{"formula": "RbCs2SbF6", "sg": "I4/m, No. 87", "xc": "DFT-HSE06", "calculated minimum direct band gap [eV]": 5.456}
{"formula": "PtRhMo4", "sg": "F-43m, No. 216", "xc": "DFT-HSE06", "near-Fermi-level density of states (DOS, window half-width ≈ 0.2 eV) [states/eV per atom]": 0.614}
{"formula": "TiSSe", "sg": "Cc, No. 9", "xc": "vdW-DF-cx", "remark": "doubtful: it includes the strain energy of another functional's geometry", "E − E(I212121 ordering) [meV/atom]": -0.752}
{"formula": "CdTeMoO6", "sg": "P-421m", "case": "+2% uniaxial strain along [110]", "xc": "r²SCAN+rVV10", "average lateral strain [%]": -0.578}
{"formula": "Zn2BeCdS4", "sg": "I-42m, No. 121", "xc": "HSE06+BSE", "reflectance at 589 nm [%]": 18.94, "index of refraction at 589 nm": 2.541}
{"formula": "barium tetragermanate", "sg": "P321, No. 150", "case": "+0.8% biaxial strain in the (11-20) plane", "xc": "DFT-PBEsol", "lowest ω_opt(Γ) (< 0 if imaginary) [cm⁻¹]": 47.84, "relative permittivity ε_r (electronic contribution, averaged over directions)": 3.539, "mean long-wavelength refractive index": 1.881, "expt.": "unstrained BaGe4O9 (P321): refractive index 1.783 (at 589 nm, along c, polarizing microscope)"}
{"formula": "ZnPdSrAs2", "sg": "I-4m2, No. 119", "xc": "PET-MAD-S 1.6 (machine-learned potential)", "second-order elastic constant C44 [GPa]": 14.98, "VRH Poisson's ratio": 0.365, "v_L (polycrystal) [km s⁻¹]": 3.779, "transverse wave speed c_T in a polycrystalline solid [km s⁻¹]": 1.741, "Debye temperature derived from elastic moduli [K]": 213.3}
{"formula": "LaRhH6", "sg": "R-3m", "xc": "DFT-r2SCAN", "incompressibility [GPa]": 70}
{"formula": "Sr2ZrTiO6", "sg": "C2/m", "xc": "SevenNet-0 (machine-learned potential)", "remark": "without LO-TO splitting", "maximum zone-center phonon frequency (no LO-TO splitting) [cm⁻¹]": 778}
{"formula": "Ni2MgSi2", "sg": "Cmcm, No. 63", "xc": "DFT-r2SCAN", "enthalpy of formation [eV per atom]": -0.4}
{"formula": "BaIn", "sg": "Cmcm", "xc": "DFT-r2SCAN", "remark": "doubtful: it relaxed to a cell whose proportions differ from the given one's by over 8%", "average volume per atom [A^3/atom]": 41}
{"formula": "InSrB2O6", "sg": "R-3, No. 148", "xc": "MACE-MPA-0 (machine-learned potential)", "enthalpy of formation [eV per atom]": -2.4}